{"formula": "Hg4SeSPo2", "sg": "I-4", "xc": "r²SCAN", "formation energy per atom [eV/atom]": -0.14}
{"formula": "AuSiAs", "sg": "R3m", "xc": "PET-OMat-S (machine-learned potential)", "formation energy per atom [eV/atom]": -0.08}
{"formula": "tantalum tetratelluride", "sg": "P4/mcc", "case": "[110]–[001] shear strain: +3.38%", "xc": "r²SCAN", "lowest optical-branch frequency at the BZ center (negative for an imaginary mode) [cm^-1]": 47.90}
{"formula": "Al4PAs2Sb", "sg": "P-4m2", "xc": "PET-OMat-S (machine-learned potential)", "GH [GPa]": 36.77, "Young's modulus (Voigt–Reuss–Hill average) [GPa]": 92.79, "C11 [GPa]": 120.3, "C12 [GPa]": 26.56, "C13 [GPa]": 48.27, "C33 [GPa]": 97.31}
{"formula": "Ni2CuIn", "sg": "P4/mmm", "case": "using the Pd2CuIn cell parameters", "xc": "BLYP", "net magnetic moment μ [μB per atom]": 0.00}
{"formula": "zinc-blende magnesium selenide", "sg": "F-43m", "case": "+2.25% isotropic strain within the (111) plane", "xc": "PBEsol+D3", "cell volume per atom [Å³/atom]": 26.6}
{"formula": "Mo3W5", "sg": "Cmmm", "xc": "HSE", "DOS near EF (about ±0.2 eV) [states/eV per atom]": 0.375}
{"formula": "CuAu-ordered copper indium sulfide", "sg": "P-4m2", "xc": "r2SCAN+SOC", "remark": "doubtful: the gap is so narrow that the bands may be inverted", "me* [m_e]": 0.08, "observed": "CuInS2 (I-42d): electron mass = 0.16 m_e"}